crystal	symmetry	case	method	remark	result	experiment
Zr₃SnGe₄	P4̄3m, #215	-	DFT (PBEsol)	-	enthalpy of formation 0.34 eV per atom	-
AlScLu₂O₆	P4/mmm, #123	-	MACE-MPA-0 (machine-learned potential)	-	elastic tensor component C44 85.73 GPa; Voigt-Reuss-Hill Poisson ratio ν_VRH 0.257; longitudinal wave speed cL in a polycrystal 6.492 km s⁻¹; polycrystalline transverse sound velocity 3.714 km s⁻¹; elastic Debye temperature θD 549.3 K	-
TiVC₂	P4/mmm, #123	-	DFT (r2SCAN)	-	electronic density of states near the Fermi level (within about 0.2 eV) 0.416 states/eV per atom; mean magnitude of the group velocity on the Fermi surface 4.514 10⁵ m/s	-
HfMoP₂	P3̄m1, #164	-	DFT (PBE)	-	a 3.316 Å; c lattice constant 6.758 Å; density 8.678 g/cm³; average nearest-neighbour interatomic distance 2.521 Å	-
MnNaKF₄	I4mm, #107	-	DFT (PBEsol)	-	magnetic moment per atom 0.00 μ_B/atom	-
SiO₂	P6₂22, #180	4 GPa	rigid-ion Morse (force field)	-	average volume per atom 13.5 Å³/atom	SiO2 (P6222) at ambient pressure: volume = 13.23 Å³/atom (diffraction)
Ga₆V₂Tm₃	Pmmn, #59	-	DFT (PBE)	4f levels left out	calculated band gap on the k-point mesh, which may exceed the true gap (0 if below 0.1 eV) 0.00 eV	-
In₃NiPd	P3m1, #156	-	DFT (PBEsol)	-	electronic density of states near the Fermi level (within about 0.2 eV) 0.307 states/eV per atom	-
Mo₂TeS₃	Cm, #8	ε_[001] = +1%, uniaxial	PBE+D3(BJ)	-	mh* (harmonic average over directions) 0.910 m0; energy relative to the unstrained structure 0.976 meV per atom; stress along the uniaxial loading direction (positive for tension) 1.785 GPa	-
MoS₂	-	two-dimensional crystal	DFT (PBEsol)	-	electron affinity χ 4.17 eV	-
GaCuBaP₂	I4̄m2, #119	-	DFT (PBEsol)	-	enthalpy of formation -0.63 eV per atom	-
VTiCa₂O₆	P4/mmm, #123	-	DFT (PBEsol)	doubtful	enthalpy of formation -3.02 eV per atom	-
AlAsS₂Se₂	P4̄, #81	ε_[110] = +1%, uniaxial	HSE06@PBE	-	calculated bandgap 1.96 eV	-
GaS	R-3m	-	GW (G0W0@PBE)	-	calculated Eg (direct) 2.593 eV	GaS (3-layer polytype, R-3m): band gap = 2.55 eV (film, room-temperature photoluminescence)
zincblende BiGa	-	-	PBE+D3	-	average volume per atom 32.9 Å³/atom	-
Li2MgMn3O8	R-3m	-	RPBE	-	largest atomic spin magnetic moment 2.772 μB	Li2MgMn3O8 (cation-ordered cubic spinel, P4332): ordered moment = 3 μB (powder, for Mn, 1.8 K, SQUID magnetisation isotherm up to 7 T)
HfS2	-	sheet	MS2	without LO-TO splitting	highest phonon wavenumber at q = 0 (without LO–TO splitting) 332 cm⁻¹	-
MnPdCoFe	Pmmm, #47	-	DFT (PBEsol)	-	magnetic moment per atom 1.34 μ_B/atom	-
cristobalite-like BAsO₄	-	ε_[110] = +3%, uniaxial	DFT (PBE)	without LO-TO splitting	highest phonon wavenumber at q = 0 (without LO–TO splitting) 926 cm⁻¹	-
TaTi2MoCN3	P3m1	on the lattice of TaMoW2CN3	DFT (PBE)	-	average nearest-neighbour interatomic distance 2.193 Å; average distance from the Ti site to its 6 nearest neighbors 2.198 Å	-
V₃ZrSi₈	C222, #21	-	DFT (LDA)	doubtful: it includes the strain energy of another functional's geometry	enthalpy of formation -0.51 eV per atom	-
MgY2NiCd	Cmmm	-	DFT (PBEsol)	-	electronic density of states near the Fermi level (within about 0.2 eV) 0.831 states/eV per atom	-
GaBNP	P3m1, #156	-	DFT (PBE)	-	density 4.332 g/cm³; average nearest-neighbour interatomic distance 1.786 Å; a 3.209 Å; c lattice constant 5.394 Å; average distance from the Ga site to its 3 nearest neighbors 1.984 Å	-
wurtzite GaN	-	-	MACE-MPA-0+D3(BJ) (machine-learned potential)	-	average volume per atom 11.4 Å³/atom	volume = 11.52 Å³/atom (diffraction)
Ca₃PCl₃ perovskite	-	-	DFT (PBE)	-	frequency of the lowest Γ-point optical mode (negative values denote imaginary frequencies) 74.12 cm⁻¹; mean clamped-ion dielectric constant 4.388; zero-frequency electronic refractive index (directional average) 2.095; birefringence Δn (ne − no) 0.000	-
Hg₂SrSi₂	Imm2, #44	(001) plane strained biaxially by -2.4%	DFT (PBE)	-	electronic density of states near the Fermi level (within about 0.2 eV) 0.297 states/eV per atom; energy relative to the unstrained structure 8.552 meV per atom; direction-averaged in-plane stress σip (positive for tension) -2.410 GPa	-
AlGa₂P₂As	P3m1, #156	-	PET-OMAD-S (machine-learned potential)	-	elastic tensor component C44 36.15 GPa	-
Nb₂LiNaO₆	Cmmm, #65	-	HSE06@PBE	-	calculated Eg (direct) 3.988 eV	-
AlSe	-	sheet, on the lattice of GaSe	DFT (PBEsol)	-	electron effective mass m* 0.49 m0	-
YSe	Fm3̄m, #225	at the lattice parameters of YS	DFT (PBEsol)	-	elastic tensor component C44 14.12 GPa; Voigt-Reuss-Hill Poisson ratio ν_VRH 0.349	-
PdGe₂	I4/mcm, #140	-	WC	-	electronic density of states near the Fermi level (within about 0.2 eV) 0.406 states/eV per atom	-
CaGeCl₄	P4/nmm, #129	-	rev-vdW-DF2	-	calculated Eg (direct) 3.229 eV	-